V in Im-3m, -1.5% uniaxial strain along [111]
functional: r²SCAN
mean Fermi velocity: 4.119 10⁵ m/s
Drude plasma energy (mean over directions): 8.214 eV
Drude plasma energy (in the basal plane): 8.212 eV
Drude plasma energy (along c): 8.219 eV
resistivity times mean free path, ρλ (mean over directions): 3.515 10⁻¹⁶ Ω m²
resistivity times mean free path, ρλ (in the basal plane): 3.495 10⁻¹⁶ Ω m²
observed: unstrained V (Im-3m): plasma energy 5.29 eV (from infrared Drude fit, optical), plasma energy 5.2 eV, plasma energy 4.9 eV (295 K, Drude fit)

LiTlS in P4/nmm
functional: vdW-DF2
elastic constant C13: 13.87 GPa
elastic constant C33: 18.58 GPa
elastic constant C44: 2.93 GPa
Poisson's ratio (Hill average): 0.333
longitudinal speed of sound in a polycrystal: 2.304 km/s
transverse speed of sound in a polycrystal: 1.153 km/s